Compound	Space group	Case	Method	Remark	Result	experimental value
Zn₂PI	P3m1	-	PBE+D3(BJ)	-	direction-averaged hole mass m_h (harmonic mean) 0.252 m_e; modulus of rigidity (Hill average) 13.71 GPa; aggregate Young's modulus Y (VRH) 36.36 GPa; C11 95.37 GPa; C12 38.95 GPa	-
Cd₂Zn₄S₃Te₃	Cm	+2% (001) biaxial strain	DFT (PBE)	doubtful	direction-averaged hole mass m_h (harmonic mean) 0.203 m_e	-
CoNiCu	Imm2	-	EAM (force field)	-	cell volume per atom 11.3 A^3/atom	-
ZrMoN₂	P3m1	-	r2SCAN meta-GGA	-	formation energy from the elements -0.97 eV atom⁻¹	-
B2 RuAl	Pm3̄m	+3% (001) biaxial strain	DFT (PBEsol)	-	DOS near E_F (about ±0.2 eV) 0.786 states/eV per atom; mean magnitude of the group velocity on the Fermi surface 5.543 10⁵ m/s; strain energy per atom 24.45 meV atom⁻¹; direction-averaged in-plane stress σ_ip (positive for tension) 9.715 GPa	-
ordered FeSn₀.₂₅Ge₁.₇₅	Amm2	+2% biaxial strain in (100), no Poisson relaxation	DFT (PBEsol)	-	calculated bandgap 0.00 eV	-
W₂ReO₉	Cmmm	-	DFT-LDA	doubtful: it includes the strain energy of another functional's geometry	formation energy from the elements -2.32 eV atom⁻¹	-
CuRuIrNi	F4̄3m	-	DFT (PBEsol)	doubtful	DOS near E_F (about ±0.2 eV) 1.207 states/eV per atom	-
TiPtSi	F4̄3m	-	DFT-LDA	-	formation energy from the elements -0.98 eV atom⁻¹	-
Ba₃ZrSn₂O₉	P4/mmm	+2.4% biaxial strain in (001), no Poisson relaxation	DFT (PBE)	doubtful	low-frequency dielectric constant 54.5	-
ZnHgAsBr	P3m1	-	DFT (PBEsol)	-	formation energy from the elements -0.27 eV atom⁻¹	-
MnCoPtNi	Pmmm	-	DFT (PBEsol)	-	magnetic moment 1.05 μB per atom	-
α-quartz SiO₂	P3₂21	-1% strain applied along the [0001] axis	MACE-MPA-0 (machine-learned potential)	-	cell volume per atom 13.3 A^3/atom	unstrained SiO2 (P3221): volume = 12.56 Å³/atom (diffraction)
Li₃LaBi₂	P3̄m1	-	DFT (PBEsol)	-	cell volume per atom 23.6 A^3/atom	volume = 24.06 Å³/atom (200 K, diffraction)
CrFeBr₆	-	sheet, ε_biax = -0.8% in plane	rSCAN	not the ground state	magnetic moment 1.00 μB per atom	-
NbMoCN	R3m	-3% biaxial strain in (0001), no Poisson relaxation	DFT-LDA	-	DOS near E_F (about ±0.2 eV) 0.389 states/eV per atom; mean magnitude of the group velocity on the Fermi surface 5.504 10⁵ m/s	-
ordered Sn₀.₁Si₀.₄Ge₀.₅	Imm2	-	DFT-LDA	doubtful: the gap is so narrow that the bands may be inverted	direction-averaged hole mass m_h (harmonic mean) 0.160 m_e	-
ordered Ga₀.₅Al₀.₅N	P3m1	+1% strain applied along the [11̄00] axis	HSE06@PBE	-	calculated minimum vertical band gap 3.810 eV	-
TaMoP₂Cl₂	P6̄m2	-	vdW-DF	-	cell volume per atom 19.6 A^3/atom	-
ordered PbSe₀.₅Te₀.₅	Pmc2₁	+3% (100) biaxial strain	mBJ	-	calculated minimum vertical band gap 1.042 eV	unstrained PbSe0.5Te0.5 (alloy, Fm-3m): band gap = 0.3 eV (300 K, optical gap)
ordered Hf₀.₅Zr₀.₅O₂	P4̄m2	+0.8% (001) biaxial strain	GW (G0W0@LDA)	-	calculated minimum vertical band gap 6.012 eV	-
NiCuAl₂	P4/mmm	+1.5% (001) biaxial strain	DFT (PBE)	-	DOS near E_F (about ±0.2 eV) 0.257 states/eV per atom; mean magnitude of the group velocity on the Fermi surface 8.651 10⁵ m/s; strain energy per atom 2.512 meV atom⁻¹; direction-averaged in-plane stress σ_ip (positive for tension) 2.009 GPa	-
wurtzite GaN	P6₃mc	uniaxial ε_[112̄0] = +1.5%, ε_⊥ = 0	GFN1-xTB (tight binding)	-	lowest zone-centre optic mode frequency (negative when imaginary) 96.86 cm-1	-
GaSe	-	sheet	r2SCAN meta-GGA	-	direction-averaged hole mass m_h (harmonic mean) 2.827 m_e; average in-plane Young's modulus of the sheet 78.26 N/m	-